First-principles data

Ta2AgPdAl2 (C2/m), on the lattice of Ta2CuPdAl2 by r2SCAN meta-GGA => average nearest-neighbour interatomic distance 2.628 angstrom, mean distance d_avg of the 6 nearest atoms from the Ag site 2.498 angstrom
chalcopyrite BeSiN2 (No. 122) by r2SCAN meta-GGA => min. optical phonon freq. at Γ (imag. as negative) 457.2 cm-1, direction-averaged lattice contribution to the thermal conductivity at 300 K 167.6 W/m·K, phonon thermal conductivity perpendicular to the c-axis at 300 K 157.1 W/m·K, c-axis component of the lattice thermal conductivity tensor at 300 K 188.8 W/m·K, average lattice thermal conductivity of the isotopically pure crystal at 300 K 175.2 W/m·K
Tl2PdF3Br (Amm2) by GAM (remark: doubtful: it relaxed to a cell whose proportions differ from the given one's by over 8%) => calculated energy gap 0.92 eV
tetragonal Ag1 In1 Te2 (No. 121), +1% biaxial strain in the (110) plane by evGW0@r2SCAN => calculated energy gap 1.89 eV [measured: unstrained Ag1 In1 Te2 (I-42d): band gap 1.0 eV (approximate)]
tetragonal Ge1 Mo1 P1 (No. 129) by RPA@r2SCAN => heat of formation -0.09 eV per atom
monoclinic Al1 Ru1 (No. 10) by DFT (PBEsol) => mean atomic volume 13.6 A^3/atom [measured: Al1 Ru1 (Pm-3m): volume 13.39 Å³/atom (diffraction)]
monoclinic Na2 Ni1 O4 Zn1 (No. 10), +2.4% uniaxial strain along [100], other dimensions held by HSE06 hybrid DFT (remark: doubtful) => calculated lowest direct band-gap energy E_dir 1.327 eV
monoclinic Ge4 S2 Se1 Te1 (No. 12) by LC-ωPBE (remark: doubtful) => calculated lowest direct band-gap energy E_dir 3.929 eV
eta-AuSn4 (No. 68), +1.5% uniaxial strain along [100] by DFT (PBEsol) => DOS near EF (about ±0.2 eV) 0.454 states/eV per atom, uniaxial stress (+ tensile, − compressive) 0.789 GPa
AlB4N5 (I-4), at 2 GPa by r2SCAN meta-GGA => ΔV/V0 -0.582 %
trigonal O6 Pd2 Ti1 (No. 162) by r2SCAN+rVV10 => heat of formation -1.40 eV per atom
monoclinic Al3 V2 (No. 12), +1% uniaxial strain along [001] by HSE06 hybrid DFT => min. optical phonon freq. at Γ (imag. as negative) 189.7 cm-1
SrAg2PbS4 (I-42m), +1.5% uniaxial strain along [100] by WC => mean atomic volume 23.2 A^3/atom
rhombohedral Ga2 Mg1 O6 Ti1 (No. 146) by RPA@r2SCAN => heat of formation -2.62 eV per atom
orthorhombic La1 Pt2 Y1 (No. 38), +1.6% biaxial strain in the (001) plane, other dimensions held by r2SCAN+SOC => DOS near EF (about ±0.2 eV) 0.655 states/eV per atom, average Fermi velocity 4.540 10⁵ m/s, energy difference ΔE with respect to the unstrained lattice 7.695 meV/atom, mean in-plane stress σ∥ (positive = tensile) 3.143 GPa
cubic Au3 Ru1 (No. 221) by r2SCAN meta-GGA => calculated energy gap 0.00 eV
YWN3 (R3c), -2% uniaxial strain along [11-20] by r2SCAN meta-GGA => energy difference ΔE with respect to the unstrained lattice 2.512 meV/atom, uniaxial stress (+ tensile, − compressive) -3.807 GPa
orthorhombic Cl7 Rb1 Sc2 (No. 65), -1.5% biaxial strain in the (001) plane by DFT-LDA => energy difference ΔE with respect to the unstrained lattice 4.301 meV/atom, mean in-plane stress σ∥ (positive = tensile) -1.938 GPa
tetragonal Ir1 Rh5 (No. 123) by HSE06 hybrid DFT => calculated energy gap 0.00 eV
wurtzite BeS, -1.5% biaxial strain in the (11-20) plane by SevenNet-l3i5+D3(BJ) (machine-learned potential) => min. optical phonon freq. at Γ (imag. as negative) 145.1 cm-1
tetragonal ordered Ba0.8Sr0.2Te (No. 139) by r2SCAN meta-GGA => calculated lowest direct band-gap energy E_dir 2.028 eV
B2CS (I-42d) by DFT (PBEsol) => Debye temperature from elastic wave velocities 1323 K
MgLa2SnO6 (R-3) by HISS => calculated lowest direct band-gap energy E_dir 7.236 eV
tetragonal Co1 Lu1 Si1 (No. 129) by HSE06 hybrid DFT => mean atomic volume 16.4 A^3/atom
full-Heusler HfPd2Sn, -0.8% biaxial strain in the (001) plane by r2SCAN meta-GGA (remark: without LO-TO splitting) => highest-frequency Γ mode without LO–TO splitting 146 cm-1
tetragonal O2 Si1 (No. 141), on the lattice of GeO2 by r2SCAN meta-GGA (remark: doubtful: two programs disagree under PBEsol) => min. optical phonon freq. at Γ (imag. as negative) 210.6 cm-1
YScCu2O2Se2 (P4mm) by DFT (PBEsol) => hole effective mass mh* harmonically averaged over directions 0.513 m_e, Hill-averaged shear modulus GH 25.42 GPa, Young's modulus (Voigt–Reuss–Hill average) 70.08 GPa, elastic tensor component C11 193.3 GPa, elastic tensor component C12 61.77 GPa
rhombohedral K1 Nb1 S3 (No. 148) by r2SCAN meta-GGA => mean atomic volume 25.7 A^3/atom
Ga4AlAs3Sb2 (R3m) by r2SCAN meta-GGA (remark: without LO-TO splitting) => highest-frequency Γ mode without LO–TO splitting 363 cm-1
orthorhombic ordered FrBr0.75I0.25 (No. 65) by LC-ωPBE => incompressibility 10 GPa
Cd5OTe4 (I-4m2) by SevenNet-l3i5 (machine-learned potential) => heat of formation -0.51 eV per atom
rhombohedral Br6 Cd1 Ti1 (No. 148) by SevenNet-l3i5 (machine-learned potential) => incompressibility 18 GPa